Calculated properties

According to rev-vdW-DF2, tetragonal Cu₃ZnS₄ (space group P4mm, #99) has an atomic volume of 19.1 Å³/atom. At the SevenNet-l3i5 (machine-learned potential) level, tetragonal SnRuSr₂O₆ (space group I4/m, #87) (remark: not the ground state) shows a lowest q = 0 optical phonon frequency ν_opt (minus sign if imaginary) of -75.68 cm⁻¹. At the PBEsol level, rhombohedral NbHfCSn (space group R3m, #160) (at 1 GPa) shows a lattice parameter a of 3.257 angstrom, a lattice parameter c of 24.04 angstrom, a ρ_calc of 9.071 g/cc, a mean NN distance of 2.283 angstrom and an average Nb-site bond length (4 nearest neighbors) of 2.838 angstrom. According to PBEsol, rhombohedral GaP (space group R3̄m, #166) has an atomic volume of 20.2 Å³/atom. When GaP (F-43m) is measured, the volume is 20.24 Å³/atom (diffraction).